DFT results

MgZnO2 (P4/mmm), +2.4% biaxial strain in the (001) plane, other dimensions held by GW (G0W0 from PBE) -> computed smallest direct gap 4.074 eV [lab value: MgZnO2 (alloy, P63mc): band gap = 4.5 eV (film)]
NaInO2 (R-3m), -0.75% uniaxial strain along [0001] by PBE+D4 -> computed smallest direct gap 2.101 eV [lab value: unstrained NaInO2 (rhombohedral delafossite, R-3m): band gap = 3.9 eV (powder, diffuse reflectance spectroscopy)]
trigonal ordered In0.5Ga0.5N (P3m1), -3% isotropic strain within the (0001) plane by TPSS -> computed smallest direct gap 0.204 eV [lab value: In0.5Ga0.5N (alloy, wurtzite, P63mc): band gap = 1.75 eV (film, 295 K, optical absorption)]
cubic indium(III) phosphide (F-43m), +2% (110) biaxial strain, out-of-plane dimension fixed by PBE0@PBE -> computed smallest direct gap 1.634 eV [lab value: unstrained InP (sphalerite, F-43m): band gap = 1.35 eV (at Γ)]
tetragonal lithium carbodiimide (Li2CN2) (I4/mmm), +1.8% [100]/[001] shear strain by HSE06@PBE -> computed smallest direct gap 4.833 eV
t-zirconium oxide, uniaxially strained by +1% along [110] by PBE -> computed smallest direct gap 4.100 eV [lab value: ZrO2 (tetragonal, P42/nmc): smallest direct gap = 5.87 eV (film, nanostructure, 5 nm layers in Al2O3 nanolaminate, Al2O3 absorption subtracted, optical transmission and reflection)]
tetragonal ordered Ga0.25Al0.75Sb (P-4m2) by GW (G0W0 from PBE) -> computed smallest direct gap 1.464 eV
zinc-blende CdTe (F-43m) by r²SCAN -> computed smallest direct gap 1.158 eV [lab value: band gap = 1.5 eV (zinc blende)]
trigonal AlBP2 (P3m1), -1% isotropic strain within the (11-20) plane by r²SCAN -> computed smallest direct gap 1.482 eV
hexagonal cadmium(II) sulfide (CdS) (P63mc) by HSE06 -> computed smallest direct gap 2.241 eV [lab value: CdS (sphalerite, F-43m): band gap = 2.4 eV]
zinc blende gallium(III) antimonide (F-43m), uniaxially strained by +1.5% along [111] by PBE0 -> computed smallest direct gap 1.411 eV [lab value: unstrained GaSb (zinc blende, F-43m): band gap = 0.72 eV (300 K, optical absorption)]
GaAl2P2Sb (Cm), on the lattice of GaAl2P2As by HSE06@PBE -> computed smallest direct gap 1.166 eV
cubic caesium bromide (CsBr) (Pm-3m), cell parameters taken from CsCl by PBEsol -> computed smallest direct gap 4.513 eV [lab value: unstrained CsBr (CsCl type, Pm-3m): band gap = 7.3 eV (mostly low-temperature values)]
vacancy-ordered double perovskite Cs2SnCl6 (Fm-3m), +1% biaxial strain in the (001) plane by HSE06@PBE -> computed smallest direct gap 4.026 eV [lab value: unstrained Cs2SnCl6 (Fm-3m): optical gap = 4.53 eV (powder, diffuse reflectance)]
In2PAs (P3m1) by HSE06@PBE -> computed smallest direct gap 0.746 eV
rock-salt SrSe (Fm-3m), at 8 GPa by PBE -> computed smallest direct gap 2.493 eV [lab value: SrSe (NaCl structure, Fm-3m) at ambient pressure: smallest direct gap = 4.47 eV (2 K, at X)]
rutile stannic oxide (P42/mnm), -2.4% (001) biaxial strain, out-of-plane dimension fixed by r²SCAN -> computed smallest direct gap 2.256 eV [lab value: unstrained SnO2 (tetragonal, P42/mnm): band gap = 3.6 eV]
MgO (Fm-3m), -0.5% biaxial strain in the (001) plane by GW (G0W0 from PBE) -> computed smallest direct gap 7.229 eV [lab value: unstrained MgO (Fm-3m): band gap = 7.83 eV]
Sc2InN3 (I4/mmm), +2.4% uniaxial strain along [001] by PBEsol -> computed smallest direct gap 0.471 eV
trigonal Al2As2InP (P3m1), uniaxially strained by -1.5% along [1-100] by WC -> computed smallest direct gap 0.814 eV
trigonal ordered Ga0.5Al0.5N (P3m1) by r²SCAN -> computed smallest direct gap 3.378 eV
stishovite (SiO2) (P42/mnm) by HSE06@PBE -> computed smallest direct gap 7.537 eV [lab value: optical gap = 8.75 eV (single crystal, 290 K, optical absorption threshold)]
rhombohedral S2TlY (R-3m), cell parameters taken from TlBiS2 by PBE -> computed smallest direct gap 2.233 eV
tetragonal AlBN2 (P-4m2) by PBEsol -> computed smallest direct gap 2.938 eV